r²SCAN predicts that CsRbK₂Ca₄As₄ [I4mm, no. 107] has a volume of 35 Å³/atom.

vdW-DF-cx predicts that LiZrPd₂ [P6₃/mmc, no. 194] has a volume of 16 Å³/atom.

GGA-PBEsol predicts that In₂HfC [P6₃/mmc, no. 194] has a volume of 18 Å³/atom.

EAM (force field) gives TiTaMo₄ [Cmmm, no. 65] a volume of 16 Å³/atom.

DFT-LDA gives BeHg₃S₄ [P-43m, no. 215] a volume of 21 Å³/atom.

r²SCAN gives PbZrO3 [R3c] a volume of 15 Å³/atom. In experiments on PbZrO3 (Pbam), the volume is 14.27 Å³/atom (100 K, diffraction).

rev-vdW-DF2 predicts that SrSn2Sb2 [R-3m] has a volume of 33 Å³/atom.

GGA-PBEsol predicts that YNi₂O₆ [P-31m, no. 162] has a volume of 11 Å³/atom.

PET-MAD-S 1.6 (machine-learned potential) gives Ag4CuCl5 [R3m] (+0.8% biaxial strain in the (0001) plane) a volume of 25 Å³/atom.

r²SCAN gives Pt3Al [Pm-3m] (-1% biaxial strain in the (111) plane) a volume of 15 Å³/atom.

GGA-PBEsol gives Gd₂Rh₃Al [R-3m, no. 166] a volume of 17 Å³/atom.

HSE06+D3 gives AlS₂ [P-1, no. 2] a volume of 23 Å³/atom.